Calculated properties

When TiMnRhSn in F-43m is calculated with PBEsol, the calculated HOMO-LUMO energy gap ΔE$_{HL}$ is 0.026 eV.

When an yttrium dopant on a lanthanum site (Y$_{La}$) (next to 4 Ag and 8 Si) in La$_{2}$AgSi$_{3}$ in Fmmm (substituted fraction x = 1/8) is calculated with PBEsol, the DOS within ~0.4 eV of E$_{F}$ is 0.398 states/eV per atom.

We ran r2SCAN on Fe$_{3}$Al$_{4}$ in I4/mmm and found that its DOS within ~0.2 eV of E$_{F}$ is 0.388 states/eV per atom, its spin polarization P close to the Fermi level is 12.94 % and its maximum local spin moment is 2.259 Bohr magnetons.

We ran r²SCAN+D3(BJ) on a freestanding sheet of LiInI$_{4}$O$_{12}$ in P$\bar{1}$ (1L) and found that its electron affinity χ is 3.48 eV.

When Ga4Bi3Sb in P-43m is calculated with PET-MAD-S 1.6 (machine-learned potential), the E$_{mix}$ (ref. GaSb and GaBi, both F$\bar{4}$3m) is 7.201 meV/atom.

When the (11-20) surface of SrPtAs in P-6m2 (8.5 Å film) is calculated with r²SCAN+SOC, the DOS within ~0.2 eV of E$_{F}$ is 0.710 states/eV per atom.

We ran HSE06 on Pb$_{3}$Zn$_{2}$S$_{2}$Te$_{3}$ in Cm and found that its calculated smallest valence-to-conduction band gap at the same k-point is 1.510 eV.

In experiments on In0.5Al0.5N (alloy, wurtzite, P63mc), the optical gap is 2.56 eV (film, sputtered on sapphire, degenerate n-type 10^20-10^21 cm-3, Burstein-Moss shifted). When an antimony dopant on a nitrogen site (Sb$_{N}$) (site 2 of 6) in ordered In$_{0.5}$Al$_{0.5}$N in Cm (substituted fraction x = 1/16) is calculated with DSH, the calculated largest spacing between adjacent energy levels near the Fermi level is 0.564 eV and the calculated HOMO-LUMO energy gap ΔE$_{HL}$ is 0.564 eV.

When Bi$_{2}$CN$_{17}$ in P1 (middle one of the dopant pairs) is calculated with rVV10, the calculated largest spacing between adjacent energy levels near the Fermi level is 0.781 eV and the calculated HOMO-LUMO energy gap ΔE$_{HL}$ is 0.781 eV.

When a neutral missing copper atom (v$_{Cu}$) (site 3 of 5) in NiCu$_{5}$ in Amm2 (supercell of 36 atoms, under nickel-rich conditions) is calculated with SevenNet-l3i5 (machine-learned potential), the defect formation energy is 0.95 eV.

We ran PBEsol+DMFT on a freestanding sheet of VSnS$_{4}$ in P2/c (1L) and found that its largest long-lived d-shell local moment in the paramagnetic state is 0.866 Bohr magnetons, its largest unscreened (instantaneous) d-shell local moment is 1.903 Bohr magnetons and its effective mass enhancement is 1.898.

When the ordered Ga$_{0.8}$Al$_{0.2}$Sb(100) surface in I$\bar{4}$ (d$_{slab}$ = 19.4 Å) is calculated with r2SCAN, the E$_{vac}$ − E$_{VBM}$ is 4.93 eV.

We ran PBEsol on the Cu$_{2}$Sn$_{3}$(0001) surface in R$\bar{3}$c (d$_{slab}$ = 10.5 Å) and found that its surface energy γ is 0.97 J m-2.

We ran HSE06 on the Ni$_{4}$Cu$_{3}$Zn(100) surface in I4/mmm (d$_{slab}$ = 7.9 Å) and found that its calculated VBM–CBM gap is 0.00 eV.

We ran r²SCAN+rVV10 on the W_Cr defect in SrMnCr2O8 in P-3, No. 147 (sublattice concentration 1/6) (remark: not the ground state) and found that its net μ$_{spin}$ per cell is 15 Bohr magnetons and its maximum local spin moment is 4.064 Bohr magnetons.

When the pyrite-type SiN$_{2}$(110) surface (d$_{slab}$ = 4.7 Å) is calculated with PBEsol, the work function φ is 5.13 eV.

When Pd substituting for Pt in Rh7Pt in Fm-3m (1 in 4) is calculated with HSE06, the DOS within ~0.4 eV of E$_{F}$ is 0.936 states/eV per atom.

When Ba$_{2}$CuAgNi$_{2}$F$_{12}$ in C2 is calculated with PBEsol (remark: doubtful), the net magnetic moment μ is 0.25 Bohr magnetons per atom.

When an iron dopant on a manganese site (Fe$_{Mn}$) in MoMnInC in P$\bar{3}$m1 (substituted fraction x = 1/8) is calculated with r2SCAN, the DOS within ~0.4 eV of E$_{F}$ is 0.484 states/eV per atom, the spin polarization P close to the Fermi level is -17.50 %, the net μ$_{spin}$ per cell is 19.07 Bohr magnetons and the maximum local spin moment is 2.715 Bohr magnetons.

When the Zr$_{2}$Si(100) surface in I4/mmm (d$_{slab}$ = 5.8 Å) is calculated with r²SCAN+rVV10, the surface energy γ is 2.10 J m-2.

We ran HSE03 on BeCd2ZnS4 in R3m and found that its calculated VBM–CBM gap is 2.41 eV.

We ran PBEsol on the UCoP$_{2}$(100) surface in P4/nmm (d$_{slab}$ = 7.3 Å) and found that its net magnetic moment μ is 0.28 Bohr magnetons per atom.

We ran MACE-MPA-0 (machine-learned potential) on CaCu$_{2}$GaGe in Imm2 and found that its modulus of rigidity (Hill average) is 29.22 GPa, its E$_{Hill}$ is 76.78 GPa, its Poisson's ratio ν$_{H}$ in the Hill approximation is 0.314, its longitudinal wave speed c$_{L}$ in a polycrystal is 4.332 km/s, its isotropic aggregate V$_{S}$ is 2.256 km/s and its Debye temperature Θ$_{D}$ from the average sound velocity is 287.3 K.

When the FeCo$_{2}$Pt(110) surface in P4mm (d$_{slab}$ = 7.4 Å) is calculated with HSE06, the calculated VBM–CBM gap is 0.00 eV.

When an arsenic dopant on an oxygen site (As$_{O}$) (2-fold site) in ordered Rb$_{1.5}$Na$_{0.5}$WO$_{4}$ in P$\bar{3}$m1 (substituted fraction x = 1/16) is calculated with HSE06 (remark: doubtful: the cell's symmetry or starting geometry may have kept it from a lower structure), the calculated largest spacing between adjacent energy levels near the Fermi level is 2.467 eV and the calculated HOMO-LUMO energy gap ΔE$_{HL}$ is 0.874 eV.

We ran r2SCAN on a gold dopant on a palladium site (Au$_{Pd}$) (12-fold site) in YPd$_{5}$Si in P4/mmm (substituted fraction x = 1/20) and found that its DOS within ~0.4 eV of E$_{F}$ is 0.186 states/eV per atom.

We ran SCAN+rVV10 on 1T-CrS$_{2}$ and found that its average volume per atom is 16.1 Å^3/atom.

We ran HSE06 on the LaAgCu(110) surface in C2/m (d$_{slab}$ = 7.7 Å) and found that its work function φ is 2.37 eV.

Experimentally, undoped Y4AlSiNO8 (P21/c) has a band gap of 4.56 eV (powder, 295 K, diffuse reflectance). We ran HSE06 on a sulfur dopant on a nitrogen site (S$_{N}$) in Y$_{4}$AlSiNO$_{8}$ in P2$_{1}$/c (substituted fraction x = 1/4) and found that its calculated largest spacing between adjacent energy levels near the Fermi level is 3.141 eV, its calculated HOMO-LUMO energy gap ΔE$_{HL}$ is 1.566 eV, its net μ$_{spin}$ per cell is 1 Bohr magnetons and its maximum local spin moment is 0.060 Bohr magnetons.

When the neutral sulfur self-interstitial (S$_{i}$) in ordered Cd$_{0.2}$Hg$_{0.8}$S$_{0.2}$Se$_{0.8}$ in Imm2 (calculated in a cell of 30 atoms) is calculated with LDA, the calculated HOMO-LUMO energy gap ΔE$_{HL}$ is 0.034 eV.

In the lab, ZnSiO3 (C2/c) shows a volume of 11.05 Å³/atom (diffraction). When ZnSiO$_{3}$ in Pnma is calculated with r²SCAN+rVV10, the average volume per atom is 8.2 Å^3/atom.

When a neutral missing yttrium atom (v$_{Y}$) in YCoSb$_{2}$ in P4/nmm (calculated in a cell of 32 atoms) is calculated with HSE03, the DOS within ~0.4 eV of E$_{F}$ is 0.357 states/eV per atom, the spin polarization P close to the Fermi level is -17.55 %, the net μ$_{spin}$ per cell is 14.03 Bohr magnetons and the maximum local spin moment is 1.761 Bohr magnetons.